Within DFT (LDA), hcp Zn (at p = 5 GPa) is found to have a mean atomic volume of 12.5 Å³/atom. When Zn (P63/mmc) at ambient pressure is measured, the volume is 15.21 Å³/atom (diffraction).
NaNCO (R3m) was studied in mBJ, where its electron band mass equals 0.71 m_0.
Within PET-OMat-S (machine-learned potential), orthorhombic FeS2 is found to have an enthalpy of formation of -0.52 eV atom⁻¹. As measured, FeS2 (Pnnm) has a formation enthalpy of -169.4 kJ/mol (marcasite, 298 K).
Within DFT-PBEsol, TaTiSi2 (R-3m) is found to have a lowest optical phonon frequency at Γ (imaginary shown as negative) of 168.1 cm⁻¹.
fluorite-type LaH2 was studied in DFT-r2SCAN, where its enthalpy of formation equals -0.74 eV atom⁻¹. Experiment gives it a formation enthalpy of -48.3 kcal/mol, or -0.698 eV/atom (298 K).
Zn2SrAs2 (P-3m1) (same cell size and shape as SrZn2Sb2) was studied in PET-OMAD-S (machine-learned potential), where its G_VRH equals 21.05 GPa, its aggregate Young's modulus Y (VRH) equals 47.72 GPa, its C11 equals 52.31 GPa, its C12 equals 1.94 GPa, its C13 equals 8.70 GPa and its C33 equals 52.37 GPa.
Within DFT-PBEsol, InBN2 (P-4m2) (+0.5% biaxial strain in the (110) plane) is found to have a strain perpendicular to the (110) plane of -0.521 %.
RuWSi (F-43m) was studied in DFT (LDA), where its ν_VRH equals 0.345, its polycrystalline P-wave velocity equals 5.792 km/s, its transverse acoustic velocity v_T in polycrystalline form equals 2.819 km/s and its Debye temperature from elastic wave velocities equals 376.2 K.
O3-RhNaO2 (R-3m) was studied in DFT-PBEsol (remark: without LO-TO splitting), where its highest-frequency Γ mode without LO–TO splitting equals 517 cm⁻¹.
Within PET-MAD-S 1.6 (machine-learned potential), ScBaGeH (P-6m2) (remark: without LO-TO splitting) is found to have a highest-frequency Γ mode without LO–TO splitting of 829 cm⁻¹.
hcp Hf (at p = 6 GPa) was studied in DFT-PBEsol, where its Debye temperature from elastic wave velocities equals 244.6 K. Measurements on Hf (hcp (α), P63/mmc) at ambient pressure find a Debye temperature of 256 K (0 K).
ZnTe (F-43m) (+1% uniaxial strain along [111]) was studied in DFT-PBEsol, where its lattice parameter a equals 6.077 Å, its density equals 5.713 g/cm^3, its average distance from each atom to its closest neighbor equals 2.629 Å, its shortest bond length from Te to its first coordination sphere equals 2.629 Å, its longest Te bond length in the first coordination shell equals 2.638 Å and its mean transverse strain ε_trans equals -0.198 %. Experimentally, unstrained ZnTe (F-43m) has a = 6.101 Å (powder, X-ray diffraction). Experimentally, unstrained ZnTe (zincblende, F-43m) has a density of 5.7 g/cm³.
Al2CuAg (Fm-3m) was studied in DFT (LDA), where its mean atomic volume equals 14.1 Å³/atom.
MoTa2N3 (P-6m2) was studied in PET-MAD-S 1.6 (machine-learned potential), where its bulk modulus B_0 equals 269 GPa.
Within MACE-MPA-0 (machine-learned potential), BaSi4 (I4/mmm) is found to have an enthalpy of formation of -0.11 eV atom⁻¹.
zinc-blende AlP (F-43m) (biaxial ε_∥ = +2.4%, (001) plane) was studied in PBE+D3, where its elastic strain energy equals 9.149 meV per atom and its ⟨σ_∥⟩ (tension positive) equals 2.896 GPa.
Within HSEsol, 2H-SnS2 (P-3m1) (-1% biaxial strain in the (0001) plane) is found to have a calculated band gap of 2.12 eV. In experiments on unstrained SnS2 (P-3m1), the band gap is 2.28 eV (single crystal, 300 K, indirect, XPS and IPES).
cubic BaCl2 was studied in PET-OMAD-S (machine-learned potential), where its mean atomic volume equals 31.7 Å³/atom. As measured, it has a volume of 32.95 Å³/atom (diffraction).
Within DFT-PBE, HfNbGe2 (P4/mmm) is found to have a D(E) averaged from about 0.2 eV below to about 0.2 eV above E_F of 0.620 states/eV per atom and an average Fermi velocity of 4.034 10⁵ m/s.
Within DFT-PBEsol, RuCuAg2 (P3m1) (same cell size and shape as Ag2CuAl) (remark: doubtful) is found to have a magnetization M of 0.14 μ_B/atom.
gamma-TiAl (P4/mmm) (at 8 GPa) was studied in DFT-PBEsol, where its bulk modulus B_0 equals 150 GPa. As measured, TiAl (γ, P4/mmm) at ambient pressure has a bulk modulus of 110 GPa (298 K).
Within DFT (LDA), GaBAs2 (R3m) is found to have a calculated band gap of 0.34 eV.
Be2MgN2 (P-3m1) (uniaxial strain ε = -0.5% along [0001]) was studied in PET-MAD-S 1.6 (machine-learned potential), where its mean atomic volume equals 7.5 Å³/atom. Measurements on unstrained Be2MgN2 (P-3m1) find a volume of 7.70 Å³/atom (diffraction).
Within DFT-PBE, AgLi (P4/mmm) (1:1 superlattice) is found to have a mean atomic volume of 16.0 Å³/atom. When AgLi (Pm-3m) is measured, the volume is 15.90 Å³/atom (diffraction).